NiFe [R3̄m]; PBEsol; lattice parameter a: 2.474 angstrom; c-axis lattice parameter: 24.50 angstrom; mass density: 8.789 g/cm³; mean nearest-neighbour distance: 2.456 angstrom; minimum distance between any two atoms: 2.456 angstrom; vs experimental value: NiFe (tetrataenite, P4/mmm): density 8.275 g/cm³ (calculated from cell)
NaGeI₃ [P2₁/m]; PBE+D3(BJ); lattice parameter a: 6.117 angstrom; length of lattice vector b: 8.272 angstrom; c-axis lattice parameter: 7.720 angstrom; mass density: 4.400 g/cm³; mean nearest-neighbour distance: 2.868 angstrom; angle between the a and c axes of the conventional cell: 113.0 °
W₂MoN₃ [P6̄m2], Ta replacing W, 1 in 8; r2SCAN; lattice parameter a: 2.871 angstrom; c-axis lattice parameter: 8.675 angstrom; doped-site bond distance d_avg, averaged over the 6 nearest neighbours: 2.181 angstrom; per-atom volume change ΔV/V0: 0.776 %
Co2PtNiSi4 [Pm], Al substituting for Si (site 1 of 4), 12.5% Al; r2SCAN; lattice parameter a: 5.205 angstrom; length of lattice vector b: 3.265 angstrom; c-axis lattice parameter: 5.938 angstrom; doped-site bond distance d_avg, averaged over the 8 nearest neighbours: 2.507 angstrom; per-atom volume change ΔV/V0: 0.918 %
ordered Ta₀.₅Nb₀.₅C [R3̄m], Cr replacing Nb, 1 in 7; LDA; lattice parameter a: 3.118 angstrom; c-axis lattice parameter: 15.25 angstrom; doped-site bond distance d_avg, averaged over the 6 nearest neighbours: 2.172 angstrom; per-atom volume change ΔV/V0: -1.434 %
ZrNiAl [P6̄2m]; PBE; lattice parameter a: 6.876 angstrom; c-axis lattice parameter: 3.535 angstrom; vs experimental value: a = 6.915 Å (X-ray diffraction)
ordered GeS₀.₅Se₀.₅ [Pmn2₁], As replacing S, 12.5% As; rev-vdW-DF2; lattice parameter a: 3.768 angstrom; length of lattice vector b: 10.72 angstrom; c-axis lattice parameter: 4.405 angstrom; doped-site bond distance d_avg, averaged over the 3 nearest neighbours: 2.571 angstrom; per-atom volume change ΔV/V0: -0.111 %
TaWS₂Se₂ [P3m1], Sb replacing S (next to 3 Ta), 1 in 8; PBE+D3(BJ); lattice parameter a: 3.268 angstrom; c-axis lattice parameter: 12.73 angstrom; doped-site bond distance d_avg, averaged over the 3 nearest neighbours: 2.854 angstrom; per-atom volume change ΔV/V0: 1.794 %
GeSi₃C₃Sn [P3m1], In replacing Ge, 1 in 4; PBEsol; lattice parameter a: 3.286 angstrom; c-axis lattice parameter: 11.95 angstrom; doped-site bond distance d_avg, averaged over the 3 nearest neighbours: 2.733 angstrom; per-atom volume change ΔV/V0: 0.343 %
TaSiC₂ [P3m1], P replacing C (site 5 of 6), 1 in 18; PBEsol; lattice parameter a: 3.213 angstrom; c-axis lattice parameter: 16.65 angstrom; doped-site bond distance d_avg, averaged over the 4 nearest neighbours: 2.370 angstrom; per-atom volume change ΔV/V0: 2.086 %
Pt [Fm3̄m]; PBE; lattice parameter a: 3.964 angstrom; vs experimental value: a = 3.912 Å (fcc (A1))
ordered VS₁.₅Se₀.₅ [P3m1], Br replacing S (site 3 of 3), 1 in 12; PBE+D3(BJ); lattice parameter a: 3.185 angstrom; c-axis lattice parameter: 11.96 angstrom; doped-site bond distance d_avg, averaged over the 3 nearest neighbours: 2.551 angstrom; per-atom volume change ΔV/V0: 1.906 %